[mBEEF] Mg2PdAl (P4/mmm), -2.4% strain applied along the [100] axis: computed band gap = 0.00 eV
[PBEsol] Os3Si (Fm-3m): computed band gap = 0.00 eV
[WC] TaNbVO6 (Cm), up-up-down spin configuration: net magnetic moment = 0.11 μB/atom
[HISS] Co4Ge (C2/c), magnetic ordering: ferromagnetic: net magnetic moment = 1.45 μB/atom
[HSE12] 1T-HfS2, +1% strain applied along the [0001] axis: mean electron effective mass = 0.58 m_e
[SevenNet-0+D3(BJ) (machine-learned potential)] HfSn4Se10 (P-3m1) (remark: doubtful: it relaxed to a cell whose proportions differ from the given one's by over 8%; without LO-TO splitting): highest zone-center phonon frequency = 202 cm-1
[rev-vdW-DF2] Al5Ag (Pmma): density of states within about 0.4 eV of the Fermi level = 0.355 states/eV per atom
[SevenNet-0 (machine-learned potential)] SrCd2As2 (P-3m1) (remark: without LO-TO splitting): highest zone-center phonon frequency = 150 cm-1
[PBEsol] TaRu2Co (Pmm2): volume = 13.5 Å³/atom
[r2SCAN] Ti4CoNi3Si4 (Pm), -3% strain applied along the [010] axis: longest distance from Ti to its first shell of neighbours = 2.939 Å, mean transverse strain = 1.006 %
[HSE06] Nb10PdPt (C2/m): density of states within about 0.4 eV of the Fermi level = 0.718 states/eV per atom
[SevenNet-l3i5 (machine-learned potential)] In7Te10 (R32): volume = 39.7 Å³/atom; vs measured: volume = 35.52 Å³/atom (diffraction)
[HISS] Fe5CoPd2Ni2 (P4/mmm), +2% biaxial strain in the (001) plane: density of states within about 0.2 eV of the Fermi level = 0.290 states/eV per atom, spin polarisation near the Fermi level = -34.36 %, largest spin moment on one atom = 3.506 μB
[r2SCAN] Nb3B2 (P4/mbm), +1.2% biaxial strain in the (001) plane: lattice constant a = 6.280 Å, lattice constant c = 3.269 Å, density = 7.735 g/cm³, mean distance to the nearest neighbour = 2.246 Å, shortest distance from Nb to its first shell of neighbours = 2.462 Å, longest distance from Nb to its first shell of neighbours = 2.829 Å; vs measured: unstrained Nb3B2 (P4/mbm): density = 8 g/cm³ (X-ray); unstrained Nb3B2 (tetragonal, P4/mbm): a = 6.185, c = 3.28 Å
[r2SCAN] TaNbCo4Mo2 (P-4m2), +0.5% biaxial strain in the (001) plane: density of states within about 0.2 eV of the Fermi level = 1.296 states/eV per atom, energy relative to the unstrained cell = 0.274 meV/atom, mean in-plane stress, positive in tension = 0.976 GPa
[HSE06] In2Ga3AlAs6 (C222): longest distance from Al to its first shell of neighbours = 2.466 Å
[MACE-MPA-0 (machine-learned potential)] H4SnNCl3 (R3): formation energy = -0.89 eV/atom
[r2SCAN+D3(BJ)] SnPt2Se6 (C2/m), -0.5% strain applied along the [010] axis: longest distance from Pt to its first shell of neighbours = 2.517 Å, mean transverse strain = 0.140 %
[PBEsol] Ti2Co4CuAg (P4/mmm), pressurized to 10 GPa: volume = 11.5 Å³/atom
[r2SCAN] Sr3Mg2Ag2Sb4 (P-3m1), fixed Sr3Mg2Ag2As4 cell: bulk modulus = 88 GPa
[MACE-MPA-0 (machine-learned potential)] α-BiTaO4: formation energy = -2.42 eV/atom
[r2SCAN] Sc2Cu2Ga (P4/mbm), +2.4% strain applied along the [110] axis: volume = 17.0 Å³/atom
[r2SCAN] TaCu (P2_1/m): mean distance from the Cu site to its 12 nearest neighbours = 2.775 Å
[HSE06] Sc3InSe3S3 (R3): volume = 23.0 Å³/atom